{"compound": "K3PdHS2O6Cl2", "space_group": "Cmc21", "method": "r²SCAN", "theoretical least direct gap [eV]": 2.61}
{"compound": "Rb₄H₂ClF", "space_group": "P2/m", "method": "HSE06", "theoretical least direct gap [eV]": 4.45, "theoretical band gap with spin-orbit coupling [eV]": 4.25}
{"compound": "SnPO₄", "space_group": "P2₁/c", "method": "HSE06", "theoretical least direct gap [eV]": 4.89, "theoretical band gap with spin-orbit coupling [eV]": 4.77, "theoretical least direct gap with spin-orbit coupling [eV]": 4.88}
{"compound": "AgBSe₂", "space_group": "P2₁", "method": "HSE06", "theoretical least direct gap [eV]": 1.73, "theoretical band gap with spin-orbit coupling [eV]": 1.68}
{"compound": "Ba₄TiRe₂O₁₂", "space_group": "R3̄m", "method": "HSE06", "theoretical least direct gap [eV]": 0.90}
{"compound": "KSr₂UO₅", "space_group": "Immm", "method": "HSE06", "theoretical least direct gap [eV]": 3.61}
{"compound": "NaLiHfO3", "space_group": "C2/c", "method": "HSE06", "theoretical least direct gap [eV]": 6.26, "theoretical band gap with spin-orbit coupling [eV]": 6.13, "theoretical least direct gap with spin-orbit coupling [eV]": 6.26}
{"compound": "Tl₂CdNpS₄", "space_group": "P2/m", "method": "r²SCAN+rVV10", "theoretical least direct gap [eV]": 0.97, "theoretical band gap with spin-orbit coupling [eV]": 0.83}
{"compound": "CsEuBrCl2", "space_group": "P4/mbm", "method": "HSE06", "theoretical least direct gap [eV]": 3.19}
{"compound": "alpha-Sr₂VO₄", "method": "GW (G0W0@r²SCAN)", "theoretical least direct gap [eV]": 1.57, "theoretical band gap with spin-orbit coupling [eV]": 1.36, "quasiparticle weight at valence top": 0.70, "quasiparticle weight at conduction bottom": 0.70, "observed": "Sr2VO4 (I4/mmm): band gap = 0.2 eV (film, optical conductivity)"}
{"compound": "Cs2LiLuCl6", "space_group": "Fm-3m", "method": "HSE06", "theoretical least direct gap [eV]": 6.72, "theoretical band gap with spin-orbit coupling [eV]": 6.64}
{"compound": "C₆H₅AgN₂O₂S", "space_group": "P2₁/c", "method": "HSE06", "theoretical least direct gap [eV]": 3.59, "theoretical band gap with spin-orbit coupling [eV]": 3.52}
{"compound": "LaAlO₃ (lanthanum aluminum oxide)", "space_group": "Imma", "method": "GW (G0W0@r²SCAN)", "theoretical least direct gap [eV]": 5.75, "quasiparticle weight at valence top": 0.78, "quasiparticle weight at conduction bottom": 0.84, "theoretical band gap with spin-orbit coupling [eV]": 5.72, "theoretical least direct gap with spin-orbit coupling [eV]": 5.72, "observed": "LaAlO3 (perovskite): band gap = 5.6 eV (d-state bandgap); LaAlO3 (perovskite, R-3c): band gap = 5.6 eV"}
{"compound": "C₁₁H₁₁NO₄S", "space_group": "P1̄", "method": "r²SCAN+rVV10", "theoretical least direct gap [eV]": 2.52}
{"compound": "FeC₄PH₁₂Br₄", "space_group": "F4̄3m", "method": "HSE06", "theoretical least direct gap [eV]": 3.30}
{"compound": "SrCr₃(P₂O₇)₂", "space_group": "P2₁/c", "method": "HSE06", "theoretical least direct gap [eV]": 3.85}
{"compound": "CaYCuTe₂Se", "space_group": "Cmcm", "method": "HSE06", "theoretical least direct gap [eV]": 1.60, "theoretical band gap with spin-orbit coupling [eV]": 1.01, "theoretical least direct gap with spin-orbit coupling [eV]": 1.46}
{"compound": "RbEr₂Cu₃Se₅", "space_group": "Cmcm", "method": "HSE06", "remark": "4f levels left out", "theoretical least direct gap [eV]": 2.24}
{"compound": "K₃UGe₂O₈", "space_group": "P3̄m1", "method": "HSE06", "theoretical least direct gap [eV]": 3.85}
{"compound": "tetragonal YNbO4", "space_group": "I41/a", "method": "HSE06", "theoretical least direct gap [eV]": 5.64, "theoretical band gap with spin-orbit coupling [eV]": 5.46, "observed": "YNbO4 (C2/c): band gap = 4.1 eV, band gap = 4.1 eV (powder, absorption edge and luminescence excitation)"}
{"compound": "Rb₄SiS₄", "space_group": "P4₂/nmc", "method": "HSE06", "theoretical least direct gap [eV]": 3.85, "theoretical band gap with spin-orbit coupling [eV]": 3.83}
{"compound": "LiFeSe₄O₁₀", "space_group": "Pnc2", "method": "HSE06", "theoretical least direct gap [eV]": 2.93}
{"compound": "Al₁₀Si₂O₁₉", "space_group": "Cmc2₁", "method": "HSE06", "theoretical least direct gap [eV]": 5.36, "theoretical band gap with spin-orbit coupling [eV]": 5.33}
{"compound": "C₁₂H₁₂Cu₃N₈", "space_group": "P1̄", "method": "HSE06", "theoretical least direct gap [eV]": 3.14}